{"compound": "BaO4Sb2", "space_group": "Pbcn, no. 60", "method": "HSE06", "calculated E_gap [eV]": 2.89}
{"compound": "Ba3Cu2F4S2", "space_group": "Cmmm, no. 65", "method": "HSE06", "calculated E_gap [eV]": 2.38}
{"compound": "Ir2P2SSe", "space_group": "P21, no. 4", "method": "HSE06", "calculated E_gap [eV]": 2.39}
{"compound": "Cs2AgInBr6", "space_group": "I-42m", "method": "HSEsol", "calculated E_gap [eV]": 3.71, "experimental value": "Cs2AgInBr6 (Fm-3m): optical gap 2.36 eV (powder, diffuse reflectance)"}
{"compound": "AgHgSSbSe2", "space_group": "Cmc21, no. 36", "method": "r2SCAN+rVV10", "calculated E_gap [eV]": 0.44}
{"compound": "Ga3Al5O12", "space_group": "R3", "method": "r²SCAN", "calculated E_gap [eV]": 5.25}
{"compound": "Al2GaN3", "space_group": "Cm, no. 8", "method": "HSE06", "calculated E_gap [eV]": 4.72, "experimental value": "Al2GaN3 (alloy, P63mc): band gap 4.87 eV (film, optical transmittance and reflectance)"}
{"compound": "YPd3Be", "space_group": "Pm-3m", "method": "r²SCAN", "calculated E_gap [eV]": 0.00}
{"compound": "In2PdSe4", "space_group": "C2/m, no. 12", "method": "HSE06", "calculated E_gap [eV]": 1.17}
{"compound": "F5RbZr", "space_group": "P4/mmm, no. 123", "method": "HSE06", "calculated E_gap [eV]": 8.24}
{"compound": "tetragonal GaMn2Pt", "space_group": "I-4m2, no. 119", "method": "r²SCAN", "calculated E_gap [eV]": 0.00}
{"compound": "InKSn2", "space_group": "C2221, no. 20", "method": "HSE06", "calculated E_gap [eV]": 0.55}
{"compound": "BeHPO4·5H2O", "space_group": "P1, no. 1", "method": "r2SCAN+rVV10", "calculated E_gap [eV]": 5.13}
{"compound": "K2Be(SO4)2", "space_group": "C2", "method": "HSE06", "calculated E_gap [eV]": 7.25}
{"compound": "CuS3ScSr", "space_group": "Cmcm, no. 63", "method": "HSE06", "calculated E_gap [eV]": 1.89, "experimental value": "band gap 2.24 eV (powder, diffuse reflectance)"}
{"compound": "Bi2Rh3Tl4", "space_group": "I4/mcm, no. 140", "method": "HSE06", "calculated E_gap [eV]": 0.00}